Calculations on orthorhombic RhSb [Pnma, No. 62] with HSE06 yield a density of states within about 0.2 eV of the Fermi level of 0.296 states/eV per atom. With rev-vdW-DF2, we obtain for the (110) surface of La2IrPd [Fm-3m] (10.1 Å film) (remark: doubtful: it includes the strain energy of another functional's geometry) a surface energy of 0.98 J/m2. Calculations on cubic UAgCu4 [F-43m, No. 216] with OFR2 (remark: not the ground state; doubtful: the cell isn't fully relaxed) yield a density of states within about 0.4 eV of the Fermi level of 1.457 states/eV per atom, a spin polarisation near the Fermi level of 71.04 % and a largest spin moment on one atom of 1.687 μB. With HSE06, we obtain for a (1 0 0)-oriented surface of tetragonal YRh2GaSi [P4/nmm, No. 129] (film 8.1 angstroms in thickness) (remark: doubtful) a density of states within about 0.2 eV of the Fermi level of 0.382 states/eV per atom. With r²SCAN, we obtain for substitutional palladium on the gold site in tetragonal AuCu2Zn [I4/mmm, No. 139] (1 of 8 replaced) a substitution energy of -0.42 eV. Calculations on a (10-10)-oriented surface of hexagonal Pd6Ge2Sb [P-62m, No. 189] (film 12.3 angstroms in thickness) with r²SCAN yield a mean distance to the nearest neighbour of 2.519 Å, a distance between the film's outermost nuclei of 10.34 Å and a shortest distance between two atoms of 2.430 Å. In experiments on MnMoO4 (C2/m), a = 10.469, b = 9.516, c = 7.143 Å (single crystal, single-crystal X-ray diffraction, on the paper's own axes). Calculations on alpha-MnMoO4 [C2/m] with r²SCAN (remark: not the ground state) yield a lattice constant a of 10.48 Å, a lattice constant b of 9.476 Å, a lattice constant c of 7.139 Å and a β of the conventional cell of 106.7 °. With OFR2, we obtain for 1T-ZrTe2 a density of states within about 0.4 eV of the Fermi level of 0.288 states/eV per atom. Calculations on substitutional indium on the gallium site in 2H-GaAs (1 of 18 replaced) with r²SCAN yield a lattice constant a of 4.011 Å, a lattice constant c of 6.615 Å, a mean distance from the doped site to its 4 nearest neighbours of 2.596 Å and a change in volume per atom of 1.317 %. With vdW-DF-cx, we obtain for monoclinic Ba2Ir2S3O [Pm, No. 6] a volume of 22.4 Å³/atom. Calculations on a (0 1 0)-oriented surface of monoclinic Sr2UCu2S5 [C2/m, No. 12] (film 7.8 angstroms in thickness) with PBEsol yield a magnetic moment of 0.20 μB/atom. Calculations on substitutional sulfur on the iodine site in monoclinic AlSeI [C2/m, No. 12] (1 of 12 replaced) with r2SCAN+D3(BJ) yield a lattice constant a of 14.96 Å, a lattice constant b of 3.830 Å, a lattice constant c of 7.219 Å, a mean distance from the doped site to its nearest neighbour of 2.176 Å and a change in volume per atom of -2.197 %. Calculations on substitutional sulfur on the selenium site (site 1 of 3) in triclinic Sn5TeSe5 [P-1, No. 2] (1 of 15 replaced) with PBEsol yield a substitution energy of 0.02 eV. Calculations on a (0 1 0)-oriented surface of monoclinic ordered Mg0.5Hg0.5Se [Cm, No. 8] (film 6.4 angstroms in thickness) with HSE06 yield a surface energy of 0.34 J/m2. Calculations on a neutral Ba vacancy (15-fold site) in Ba3Ga2 [P4/mbm] (40-atom cell, Ba-rich) with PBEsol yield a formation energy of 1.72 eV. Calculations on a neutral silicon vacancy defect (site 4 of 4) in orthorhombic Si2CGe [Pmc21, No. 26] (32-atom supercell, referenced to the pure elements) with PBEsol yield a formation energy of 1.50 eV. Calculations on Mg2Sn2P3As [C2] with r²SCAN yield a lattice constant a of 13.02 Å, a lattice constant b of 5.931 Å and a lattice constant c of 5.964 Å. Calculations on orthorhombic RbK2I3 [Immm, No. 71] with PET-OMat-S (machine-learned potential) yield a formation energy of -1.60 eV/atom. Calculations on tetragonal YRhAu2 [I4/mmm, No. 139] with mTASK yield a density of states within about 0.2 eV of the Fermi level of 0.258 states/eV per atom and a mean Fermi velocity of 5.641 10⁵ m/s. Calculations on a neutral lead vacancy defect in tetragonal MgPb2S2Se [I4/mmm, No. 139] (30-atom supercell, referenced to the pure elements) with HSE06 (remark: doubtful: it includes the strain energy of another functional's geometry) yield a formation energy of 2.86 eV. Calculations on a neutral copper vacancy defect in triclinic ScCu2Zn10 [P-1, No. 2] (supercell of 26 atoms) with HISS yield a density of states within about 0.4 eV of the Fermi level of 0.299 states/eV per atom. With r2SCAN+rVV10, we obtain for a (11-20)-oriented surface of hexagonal La2Ni3Ge [P-6m2, No. 187] (film 8.2 angstroms in thickness) a surface energy of 1.58 J/m2. Calculations on N substituting for C (next to 3 Hf and 3 W) in Hf2Nb2WC5 [R3m] (1 in 20) with r²SCAN yield a density of states within about 0.4 eV of the Fermi level of 0.268 states/eV per atom. With HISS, we obtain for substitutional potassium on the strontium site (next to 12 Al, 3 Ca and 1 Sr) in rhombohedral ordered Sr0.75Ca0.25Al2 [R3m, No. 160] (1 of 12 replaced) a density of states within about 0.4 eV of the Fermi level of 0.436 states/eV per atom. Calculations on the (110) surface of BeH2 [I-42d] (13.9 Å film) with r2SCAN+rVV10 yield an ionization potential of 7.88 eV. Calculations on Ta5Mo2 [I4/mmm] with TM yield a density of states within about 0.2 eV of the Fermi level of 1.021 states/eV per atom. With HSE06, we obtain for substitutional sodium on the zirconium site (13-fold site) in hexagonal Zr6CoSn2 [P-62m, No. 189] (1 of 18 replaced) a density of states within about 0.4 eV of the Fermi level of 0.688 states/eV per atom. With HSE12, we obtain for a neutral selenium vacancy defect (next to 1 Pt and 2 Sn) in a sheet of Sn2PtS4Se2 (supercell of 27 atoms) a computed widest gap near the Fermi level of 2.033 eV and a computed gap between filled and empty levels of 2.033 eV. With SCAN+rVV10, we obtain for a neutral indium vacancy defect in rhombohedral ordered InTe0.5Se0.5 [R-3m, No. 166] (supercell of 28 atoms) a density of states within about 0.4 eV of the Fermi level of 0.395 states/eV per atom. With EV93, we obtain for the (100) surface of LiVF6 [C2/m] (11.3 Å film) an ionization potential of 9.30 eV. With SevenNet-0 (machine-learned potential), we obtain for a (1 0 0)-oriented surface of tetragonal Pd2Cu2InSn [I4mm, No. 107] (film 5.6 angstroms in thickness) a surface energy of 1.00 J/m2. With OFR2, we obtain for a neutral Ga-on-In antisite in In2Ga3As3Sb2 [I-4m2] (30-atom cell, from the pure elements) (remark: doubtful: it includes the strain energy of another functional's geometry) a formation energy of 0.00 eV.